Calculations on TlCu$_{15}$Zn$_8$Sn$_8$S$_{32}$ (P$\bar{4}$) with r²SCANh yield a computed energy gap of 0.9 eV.

Calculations on trigonal Se (P3121) with r²SCAN+rVV10 yield an E$_b$ (hydrogenic donor) of 24.4 meV, an effective donor Bohr radius a$_D$ of 26.0 angstrom and a static dielectric constant for point-charge screening of 11.4.

With SCAN, we obtain for Sc$_2$Al$_2$S$_2$F$_7$ (I4/mmm) a magnetization M of 0.0 μ_B/atom.

With DD-RSH-CAM with spin-orbit coupling, we obtain for Mg3WO6 (R-3) a computed energy gap of 6.2 eV.

With r²SCAN+rVV10, we obtain for Cs$_2$AgVTe$_4$ (Fddd) a heat of formation of -0.8 eV per atom.

With DFT (r2SCAN), we obtain for a neutral vacant oxygen site in PdTi$_2$O$_6$ (P4$_2$/mnm) (oxygen chemical potential at its upper limit) a defect formation energy of 1.8 eV.

Calculations on TiZn16Sn7Si8As32 (P-4) with r²SCANh yield a computed fundamental gap including spin–orbit effects of 1.46 eV, a density ρ of 5.11 g cm⁻³ and a decomposition energy ΔE$_d$ (compound minus competing phases) of 21 meV atom⁻¹.

With DFT (r2SCAN), we obtain for the Mg$_{11}$BeSnSi$_{11}$As$_{24}$ ($\bar{2}$ 2 1) surface (P1) a surface energy σ of 0.7 J/m^2.

With DFT-PBEsol, we obtain for the Li$_7$Zn$_2$P (10$\bar{1}$4) surface (R3m) a surface energy σ of 0.6 J/m^2.

Calculations on InTa$_3$Si$_6$N$_{12}$ (P$\bar{6}$2m) with r²SCAN+rVV10 yield a computed energy gap of 0.0 eV.

Calculations on the (110) surface of ZnFeCr4O8 (F-43m) with RPBE yield a DFT-RPBE adsorption energy E$_{ad}$ of molecularly adsorbed CO$_2$ of -0.18 eV.

With r²SCANh, we obtain for MoGa$_6$Al$_7$Sb$_6$As$_7$O (P1) a magnetization M of 0.1 μ_B/atom.

Calculations on K3SnBS5 (Cm) with r²SCAN+rVV10 yield a heat of formation of -1.0 eV per atom.

With DFT (r2SCAN), we obtain for NiGa$_2$ (I4/mmm) a heat of formation of -0.4 eV per atom.

Calculations on Ni3CuAl4 (Im-3m) with DFT (r2SCAN) yield a heat of formation of -0.6 eV per atom.

With DFT (r2SCAN), we obtain for Sc$_6$ReN$_8$ (Fm$\bar{3}$m) a shear modulus of 145 GPa and an E of 350 GPa.

With DFT (r2SCAN), we obtain for the HgIr$_2$Se$_4$ (3 1 1) surface (Fd$\bar{3}$m) a surface energy σ of 0.8 J/m^2.

Calculations on the (0001) surface of Y2Pd6B (R-3m) with DFT-PBEsol yield a surface energy σ of 1.4 J/m^2.

With DFT (r2SCAN), we obtain for the (110) surface of Pr2Ti2O7 (Fd-3m) a surface energy σ of 1.1 J/m^2.

In experiments on ZnCN2 (I-42d), the band gap is 4.32 eV (indirect gap). With G0W0 with spin-orbit coupling, we obtain for ZnCN$_2$ (I$\bar{4}$2d) a computed energy gap of 5.6 eV.

With hybrid DFT (HSE06), we obtain for Ho2MgZrO6 (P21/c) (remark: 4f moments left out) a magnetization M of 0.0 μ_B/atom.

With hybrid DFT (HSE06), we obtain for RaO (F$\bar{4}$3m) a computed energy gap of 2.6 eV.

With r²SCAN+rVV10, we obtain for Bi$_2$In$_3$O$_4$F$_7$ (P2/c) a volume per atom of 13 Å³/atom.

With DFT (r2SCAN), we obtain for Ni3GaB2 (C2/m) a shear modulus of 89 GPa and an E of 236 GPa.

With r²SCAN+rVV10, we obtain for Ni$_2$Pt$_4$AgAu$_3$ (C2/m) a compression modulus of 205 GPa.

With the study of doping limits (r²SCAN, against HSE06's band edges), we obtain for ordered Hg$_{17.5}$Cd$_{0.5}$O$_{19}$ (P1) a p-type doping limit above the VBM of 0.80 eV, a CBM energy minus n-type Fermi-level pinning energy of 1.06 eV and a lower of the n-type and p-type doping limits of 0.80 eV.

With r²SCAN+rVV10, we obtain for K2ScTe2 (P-3m1) a magnetization M of 0.0 μ_B/atom.

Calculations on Ta4Sb7Se17 (P3) with r²SCAN+D4 yield a density ρ of 6.67 g cm⁻³, a decomposition energy ΔE$_d$ (compound minus competing phases) of 60 meV atom⁻¹ and a density of states at the Fermi level of 0.21 per eV per atom.

With r²SCAN+rVV10, we obtain for Si$_2$O$_3$Cl$_2$ (R$\bar{3}$) a self-trapping energy E$_{ST}$ of a hole of 0.66 eV and a depth of the hole polaron level of 1.99 eV.

Calculations on the TeSO$_6$ (0 0 1) surface (C2/m) with r²SCAN+D4 yield an IP of 9.7 eV.

With DFT (r2SCAN), we obtain for the KPb$_{12}$MoS$_{14}$ (10$\bar{1}$1) surface (R$\bar{3}$) a surface energy σ of 0.3 J/m^2.

With DFT (r2SCAN), we obtain for Mg3CdS4 (Pm-3m) a volume per atom of 18 Å³/atom.